| compound | symmetry | system | theory | remark | result | experimental value |
|---|---|---|---|---|---|---|
| LuCuNI | No. 156 | (11-20) surface, 3.7-Å-thick slab | HSEsol | - | calculated band gap E$_g$ 2.8 eV | - |
| beta-tin(IV) nitride | - | (0001) surface, 3.4-Å-thick slab | GGA-PBE | - | CBM depth below vacuum 4.8 eV | - |
| Al$_2$PAs | No. 31 | (1 0 0) surface, 3.9-Å-thick slab | LDA | doubtful: it includes the strain energy of another functional's geometry | surface formation energy 0.8 J m-2 | - |
| ruthenium metal | - | slab model of the (111) surface, roughly 11 Å in thickness, outermost Ru sites occupied by Cu | GGA-PBEsol | - | ⟨d$_{NN}$⟩ 2.617 Å; thickness d from the bottommost to the topmost atom 8.474 Å; d$_{NN}$ between a substituted site and the rest of the film 2.616 Å | - |
| SnSi3O8 | C2/m | - | GGA-PBEsol | - | effective mass of electrons 0.37 mₑ | - |
| Ge$_2$SiN$_4$ | No. 160 | - | GGA-PBE | - | one-third of the trace of the high-frequency dielectric tensor 6.431 | - |
| In$_4$Ga$_3$AlN$_8$ | No. 8 | neutral In vacancy (site 1 of 4), 32-atom supercell | r²SCAN | - | net spin magnetic moment per cell 3 Bohr magnetons; largest on-site spin moment 0.599 Bohr magnetons | - |
| BiTaS2Se2 | Cm | - | PBE+D3(BJ) | - | length of lattice vector a 12.42 Å; lattice parameter b 3.479 Å; cell parameter along the c axis 6.698 Å; calculated density 7.150 g/cm^3; ⟨d$_{NN}$⟩ 2.565 Å; β angle of the conventional unit cell 100.9 deg | - |
| sphalerite (zinc(II) sulfide) | - | - | Stillinger-Weber (force field) | - | volume per atom 20 Å^3/atom | volume = 19.09 Å³/atom (diffraction) |
| HfSn$_3$O$_8$ | No. 65 | - | r²SCAN | - | length of lattice vector a 6.753 Å; lattice parameter b 6.774 Å; cell parameter along the c axis 6.418 Å | - |
| indium oxide bromide | No. 59 | atomically thin sheet, 2 ML | PBE+D3(BJ) | - | ⟨d$_{NN}$⟩ 2.329 Å; thickness d from the bottommost to the topmost atom 14.65 Å; mean interlayer distance 8.703 Å | - |
| WTeMoO$_9$ | No. 156 | - | HSEsol | doubtful: it includes the strain energy of another functional's geometry | mixing energy relative to W$_2$MoO$_9$ and Te$_2$MoO$_9$ in the P-3m1 structure -24.90 meV/atom | - |
| t-hafnium dioxide | - | (1 0 0) surface, 5.4-Å-thick slab | RPBE | - | CBM depth below vacuum 2.1 eV | HfO2 (phase not stated): electron affinity = 2.7 eV |
| NbVC | No. 156 | - | vdW-DF-cx | - | volume per atom 12 Å^3/atom | - |
| Hf2ZrS6 | P-3m1 | Cl substituting for S (site 1 of 3), 1 in 24 | vdW-DF-C09 | doubtful: it includes the strain energy of another functional's geometry | substitution energy -0.4 eV | - |
| Mo$_6$SbS$_8$ | No. 148 | neutral S vacancy (next to 4 Mo), pure-element reservoirs, 30-atom supercell | GGA-PBE | doubtful: it includes the strain energy of another functional's geometry | formation energy E$_f$ 1.4 eV | - |
| MoSiC$_2$ | No. 156 | Mo-site Fe (site 2 of 2), site fraction 1/8 | GGA-PBE | - | DOS near E$_F$ (about ±0.4 eV) 0.392 states/eV per atom | - |
| tantalum mononitride | No. 189 | (10-11) surface, 9.7-Å-thick slab | GGA-PBEsol | - | surface formation energy 2.7 J m-2 | - |
| Hf$_2$CN | No. 164 | (10-10) surface, 11.0-Å-thick slab | LDA | doubtful: it includes the strain energy of another functional's geometry | surface formation energy 3.1 J m-2 | - |
| NbSnS$_4$ | No. 12 | atomically thin sheet, 1-layer slab | PBE+D3(BJ) | doubtful | electron work function 5.5 eV | - |
| Sc$_3$AlN$_4$ | No. 166 | - | GGA-PBEsol | - | formation energy per atom -1.8 eV/atom | - |
| GaAlS$_3$ | No. 2 | S-site Br (next to 3 Al and 1 Ga), site fraction 1/18 | GGA-PBEsol | doubtful: the moment doesn't fit the electron count, so bands are partly filled on this k-mesh | net spin magnetic moment per cell 0.657 Bohr magnetons; largest on-site spin moment 0.144 Bohr magnetons | - |
| theta-Al2Cu | I4/mcm | neutral Cu vacancy, 24-atom cell, Cu-rich | PBE+D3(BJ) | doubtful: it includes the strain energy of another functional's geometry | formation energy E$_f$ 1.2 eV | - |
| Cu$_2$Al$_3$ | No. 71 | neutral Cu vacancy, supercell size: 35 atoms, chemical potential limit: Al-rich | PBE+D4 | doubtful: it includes the strain energy of another functional's geometry | formation energy E$_f$ 0.7 eV | - |